First-principles data

Crystal, Space group, Case, Theory, Remark, Result, lab value
HfTaSe2Te2, -, "free-standing 2D crystal, at the lattice parameters of HfVSe2Te2", GGA-PBE, -, average nearest-neighbor distance 2.690 angstrom; geometric thickness (center to center of the outermost atoms) 3.494 angstrom; Ta-site bond length averaged over the 6 nearest neighbours 2.719 angstrom, -
Cr2Nb3N5, P-6m2, -, GGA-PBE, doubtful: it includes the strain energy of another functional's geometry, ΔHf -0.99 eV atom⁻¹, -
ordered Ge0.5Si0.5O2, Fmmm, -, rigid-ion Morse (force field), -, atomic volume 19.6 Å^3/atom, -
TiCo6Ge3Si3, P-6m2, at 6 gigapascals, DFT-LDA, -, magnetic moment per atom 0.00 μ_B/atom, -
Ga5AlN6, Cm, -, PET-MAD-S 1.6 (machine-learned potential), -, ΔHf -0.84 eV atom⁻¹, -
bismuth monotelluride (BiTe), R-3m, "+2.25% biaxial strain in (0001), no Poisson relaxation", GGA-PBEsol, -, average nearest-neighbor distance 3.251 angstrom; smallest first-neighbour distance of tellurium 3.251 angstrom; distance from Te to its farthest first-shell neighbor 3.251 angstrom, -
cubic zinc sulfide, -, "biaxial ε∥ = -1%, (001) plane", GGA-PBE, -, energy relative to the unstrained structure 0.966 meV/atom; direction-averaged in-plane stress σip (positive for tension) -0.846 GPa, -
rock-salt cesium bromide, -, -, GGA-PBE, -, calculated minimum direct energy gap 4.274 eV, "CsBr (CsCl type, Pm-3m): band gap 7.3 eV (mostly low-temperature values)"
Cd3Hg2ZnTe6, P3m1, -, HSE06 hybrid DFT, -, calculated energy gap 0.82 eV, -
YLuAl2O6, P-3m1, -, DFT-LDA, -, CBM effective mass 0.38 m_0, -
ordered PtTeSe0.5S0.5, P3m1, -, r2SCAN+rVV10, -, "near-Fermi-level density of states (DOS, window half-width ≈ 0.2 eV) 0.263 states/eV per atom", -
NiCuAl2, P4/mmm, -, DFT-LDA, -, "near-Fermi-level density of states (DOS, window half-width ≈ 0.2 eV) 0.216 states/eV per atom; average Fermi velocity 9.502 10⁵ m/s", -
MgSnS2, -, "sheet, +4% uniaxial strain along a shortest lattice vector, other dimensions held", r2SCAN meta-GGA, -, energy relative to the unstrained structure 10.24 meV/atom; uniaxial stress (tension positive) 2.351 N/m, -
Zn2SnGeO6, R3, -, LDA (VWN), -, calculated minimum direct energy gap 1.156 eV, -
ordered AlSb0.2As0.8, R3m, -, GGA-PBEsol, -, directionally averaged hole effective mass (harmonic mean) 0.267 m_0, -
MgNd, P4/mmm, "biaxial ε∥ = +1%, (001) plane", GGA-PBEsol, -, "near-Fermi-level density of states (DOS, window half-width ≈ 0.4 eV) 3.560 states/eV per atom; maximum site-projected spin moment 3.257 μB", "MgNd (Pm-3m): ordered moment 2.56 μB (for Nd, give or take 0.1, at 1.6 K, by neutron diffraction, on a powder)"